Simulation summary

ZnCd2Al2Se6 (P1, No. 1) was studied in r²SCAN, where its E_form equals -0.88 eV/atom.
CdHg2Zn2Se5 (I-4m2, No. 119) (-2% biaxial strain parallel to (001)) was studied in r²SCAN, where its lattice strain perpendicular to the (001) planes equals 2.622 %.
Ca2SF2 (P-3m1, No. 164) was studied in r²SCAN, where its a-axis length equals 3.916 Å, its c-axis lattice parameter equals 6.498 Å, its ρ_calc equals 2.890 g/cm³, its mean nearest-neighbour distance equals 2.435 Å, its shortest bond length from S to its first coordination sphere equals 2.817 Å and its longest S–X distance (X = first-shell neighbor) equals 2.817 Å.
GaAl2BP4 (Amm2, No. 38) was studied in r²SCAN, where its volume equals 18.2 Å³ per atom.
Ti2CoAl (F-43m) was studied in RPA@PBEsol (remark: doubtful: it includes the strain energy of another functional's geometry), where its E_form equals -0.21 eV/atom.
CdHgSeTe (Pm, No. 6) (-1.6% uniaxial deformation along [001]) was studied in HSE, where its calculated minimum direct energy gap equals 0.469 eV, its strain energy equals 1.186 meV per atom and its σ_uniaxial (tensile > 0) equals -0.747 GPa.
CrPd4Au (Pmmm, No. 47) was studied in HSE, where its magnetization M equals 0.68 Bohr magnetons per atom.
Within DFT-LDA, V3Mo3Si2 (R32, No. 155) is found to have a volume of 13.2 Å³ per atom.
Within PET-OMAD-S (machine-learned potential), PtAs2 (C2/c) is found to have a bulk modulus K of 97 GPa. As measured, PtAs2 (cubic pyrite, Pa-3) has a bulk modulus of 224 GPa (powder, synchrotron X-ray diffraction in diamond anvil cell).
Within rVV10, Zr4Ta4Se3S (I4mm, No. 107) is found to have an E_form of -0.83 eV/atom.
Within GGA-PBEsol, HgP2 (C2/m, No. 12) is found to have a minimum optical phonon frequency ω_min at the Γ point (imaginary modes negative) of -201.5 cm⁻¹.
rock-salt AgCl (-1.6% uniaxial deformation along [111]) was studied in HSE (remark: doubtful: the pseudopotential, basis or grid may have caused an error), where its calculated bandgap equals 1.75 eV. As measured, unstrained AgCl (Fm-3m) has a band gap of 3.25 eV.
Bi2Cl2I3Br (P1, No. 1) was studied in r2SCAN+D3(BJ), where its volume equals 39.4 Å³ per atom.
VNiC (P-62m, No. 189) (in the TiNiC lattice) was studied in LDA+SOC, where its mean density of states in a window of roughly ±0.2 eV centred on EF equals 0.981 states/eV per atom and its largest local spin magnetic moment μ_spin equals 0.001 Bohr magnetons.
In3Ga3P4As2 (P3m1, No. 156) was studied in PET-MAD-S 1.6+D3(BJ) (machine-learned potential), where its elastic modulus C44 equals 29.41 GPa, its Poisson's ratio from the Hill-averaged bulk and shear moduli equals 0.279, its empirical Vickers hardness estimate equals 5.425 GPa, its polycrystalline longitudinal sound velocity equals 4.899 km/s, its vt (polycrystal) equals 2.712 km/s and its θD^el equals 314.3 K.
Hg2SeTe (R3m, No. 160) (+4.5% biaxial strain parallel to (11-20)) was studied in r²SCAN (remark: without LO-TO splitting), where its highest optical phonon frequency at Γ equals 152 cm⁻¹.
Within r2SCAN+rVV10, SrHfPtAs2 (I-4m2, No. 119) is found to have a volume of 22.4 Å³ per atom.
La3InS (Pm-3m, No. 221) was studied in r²SCAN, where its calculated bandgap equals 0.00 eV.
Mg2Sn2PAs3 (C2, No. 5) was studied in GGA-PBEsol, where its E_form equals -0.28 eV/atom.
Au2SbAsS4 (P1, No. 1) was studied in r²SCAN, where its bulk modulus K equals 22 GPa.
Within TM, MgYCu2 (Fm-3m, No. 225) is found to have a calculated bandgap of 0.00 eV.
Co2RhAl3 (P4/mmm, No. 123) was studied in AM05, where its mean density of states in a window of roughly ±0.2 eV centred on EF equals 0.456 states/eV per atom and its largest local spin magnetic moment μ_spin equals 0.006 Bohr magnetons.
Within r²SCAN, Sr2Sc2O5 (P4/mmm, No. 123) (in the Ba2Sc2O5 lattice) is found to have a mean nearest-neighbour distance of 2.230 Å and a mean first-shell distance at the Sr site of 2.928 Å.
Within r²SCAN, ScTlGeCl6 (P312) is found to have an a-axis length of 6.744 Å, a c-axis lattice parameter of 6.910 Å, a ρ_calc of 3.263 g/cm³ and a mean nearest-neighbour distance of 2.597 Å.